Calculated properties

ordered Sn0.5Ge0.5O2 (Pmmm)
functional: LDA
remark: doubtful: it includes the strain energy of another functional's geometry
E_form: -1.85 eV atom⁻¹

Ti2Co3NiSi4 (titanium cobalt nickel silicide) (C222)
functional: HSE06
E_form: -0.50 eV atom⁻¹

ordered CoGa0.75Al0.25 (P4/mmm)
functional: r2SCAN
E_form: -0.27 eV atom⁻¹

HfZrPt16 (C2/m)
functional: MACE-MPA-0 (machine-learned potential)
E_form: -0.51 eV atom⁻¹

VRh5 (Cmmm)
functional: HSE06
remark: doubtful: it includes the strain energy of another functional's geometry
E_form: -0.35 eV atom⁻¹

Pb2Mg2Cs4As3P (Fmm2)
functional: PET-MAD-S 1.6 (machine-learned potential)
E_form: -0.53 eV atom⁻¹

Sc3Si5 (scandium silicide) (P-62m)
functional: MS2
remark: doubtful: it includes the strain energy of another functional's geometry
E_form: -0.51 eV atom⁻¹
experiment: Sc3Si5 (AlB2 type, P6/mmm): formation enthalpy = -569 kJ/mol (298 K)

Hf2ZrW3N6 (hafnium zirconium tungsten nitride) (P3)
functional: HSE06
remark: doubtful: it includes the strain energy of another functional's geometry
E_form: -1.09 eV atom⁻¹

Sn2Pt3SeS9 (Cm), two-dimensional (2D) nanosheet, thickness 1 layer
functional: r2SCAN+D3(BJ)
E_form: -0.45 eV atom⁻¹

barium hexafluorotitanate (R-3m)
functional: r2SCAN
E_form: -3.98 eV atom⁻¹

CaZnPb intermetallic (P63mc)
functional: HSE06
remark: doubtful: it includes the strain energy of another functional's geometry
E_form: -0.44 eV atom⁻¹

HP2-SiS2 (P21/c)
functional: r2SCAN
E_form: -0.77 eV atom⁻¹
experiment: SiS2 (Ibam): formation enthalpy = -250 kJ/mol (298 K, thermochemical tables)

Hg3CdSeS3 (R3m)
functional: r2SCAN
remark: doubtful
E_form: -0.34 eV atom⁻¹

YGaI4 (yttrium gallium iodide) (C2/m)
functional: HSE06
remark: doubtful: it includes the strain energy of another functional's geometry
E_form: -1.27 eV atom⁻¹

ScPd6Ga2 intermetallic (C2/m)
functional: HSE06
remark: doubtful: it includes the strain energy of another functional's geometry
E_form: -0.84 eV atom⁻¹

CsTiSe2 (cesium titanium selenide) (C2/c)
functional: r2SCAN
E_form: -1.49 eV atom⁻¹

SnY4SbSeS (P2/m)
functional: r2SCAN
E_form: -1.64 eV atom⁻¹

ordered Y4Ge2.5Sn0.5 (I-4)
functional: HSE06
E_form: -1.00 eV atom⁻¹

GaIn5P4As2 (Cm)
functional: MACE-MPA-0 (machine-learned potential)
E_form: -0.26 eV atom⁻¹

GeSiC3 (Imm2)
functional: r2SCAN
E_form: 0.49 eV atom⁻¹

CaLaAgTe3 (calcium lanthanum silver telluride) (P21/m)
functional: PBEsol+D3(BJ)
remark: doubtful: it includes the strain energy of another functional's geometry
E_form: -1.21 eV atom⁻¹

BaInGe (barium indium germanide) (P3m1)
functional: r2SCAN
E_form: -0.61 eV atom⁻¹

Zr2Ir2AlGa3 intermetallic (Cm)
functional: PBEsol
E_form: -0.73 eV atom⁻¹

ScPd14Zn (P4/mmm)
functional: PET-OMat-S (machine-learned potential)
E_form: -0.30 eV atom⁻¹

Y5IrRhO12 (yttrium iridium rhodium oxide) (C2)
functional: vdW-DF-C09
remark: doubtful: it includes the strain energy of another functional's geometry
E_form: -2.94 eV atom⁻¹

SrPdRuGe2 (strontium palladium ruthenium germanide) (I-4m2)
functional: PET-MAD-S 1.6 (machine-learned potential)
E_form: -0.64 eV atom⁻¹

FeCo5Pt4 intermetallic (Amm2)
functional: PBEsol
E_form: 0.02 eV atom⁻¹

In5Ga2Sb7 (indium gallium antimonide) (F222)
functional: r2SCAN
E_form: 0.01 eV atom⁻¹

MnAlSi (manganese aluminum silicide) (I4mm)
functional: r2SCAN
E_form: -0.31 eV atom⁻¹

PdCu5 intermetallic (Cmmm)
functional: HSE06
remark: doubtful: it includes the strain energy of another functional's geometry
E_form: -0.10 eV atom⁻¹

BaCaBiBr (barium calcium bismuth bromide) (R-3m)
functional: PBEsol
E_form: -1.49 eV atom⁻¹

Bi2TeSe3Cl8 (P1)
functional: PET-OMat-S (machine-learned potential)
remark: doubtful: it includes the strain energy of another functional's geometry
E_form: -0.80 eV atom⁻¹